{"formula": "Al3PAs2", "sg": "I-4m2", "case": "+2% biaxial strain in the (001) plane", "xc": "DFT (PBEsol)", "computed band gap [eV]": 1.15}
{"formula": "Cu4MoRh", "sg": "F-43m, #216", "xc": "hybrid DFT (HSE06)", "computed band gap [eV]": 0.00}
{"formula": "InZn2Zr", "sg": "P4/mmm, #123", "xc": "hybrid DFT (HSE06)", "computed band gap [eV]": 0.00}
{"formula": "Al2Ga3InSb6", "sg": "Pmm2, #25", "xc": "HSE12", "computed band gap [eV]": 1.13}
{"formula": "ordered Sn0.4Si0.6", "sg": "R3m, #160", "xc": "hybrid DFT (HSE06)", "computed band gap [eV]": 0.33}
{"formula": "Sc3GaO", "sg": "Pm-3m", "case": "on the lattice of Sc3AlO", "xc": "hybrid DFT (HSE06)", "computed band gap [eV]": 0.00}
{"formula": "ordered KBr0.5Cl0.5", "sg": "P-6m2, #187", "xc": "hybrid DFT (HSE06)", "computed band gap [eV]": 5.61}
{"formula": "Ag2GaBSSe3", "sg": "P1", "xc": "DFT (PBEsol)", "computed band gap [eV]": 1.07}
{"formula": "AgAlS2", "sg": "R-3m, #166", "xc": "evGW0@r2SCAN", "computed band gap [eV]": 2.83, "experiment": "AgAlS2 (I-42d): band gap 3.19 eV (single crystal, 300 K, thermoreflectance)"}
{"formula": "ordered Ba0.8Ca0.2Te", "sg": "R-3m, #166", "xc": "sX-LDA", "computed band gap [eV]": 1.88}
{"formula": "Hf2SnSSe5", "sg": "P3m1", "xc": "EV93", "computed band gap [eV]": 0.75}
{"formula": "NSi2SrZn2", "sg": "Fmmm, #69", "xc": "DFT (PBEsol)", "computed band gap [eV]": 0.00}
{"formula": "Y4As3S", "sg": "Cmmm", "xc": "DFT (PBEsol)", "computed band gap [eV]": 0.00}
{"formula": "MnP-type AsCo", "xc": "hybrid DFT (HSE06)", "computed band gap [eV]": 0.00, "experiment": "band gap 0 eV (a metal, no gap)"}
{"formula": "Zn2Sn2Sb3P", "sg": "C2", "xc": "hybrid DFT (HSE06)", "computed band gap [eV]": 0.58}
{"formula": "BaP2V2", "sg": "I4/mmm, #139", "xc": "SOGGA11", "computed band gap [eV]": 0.00}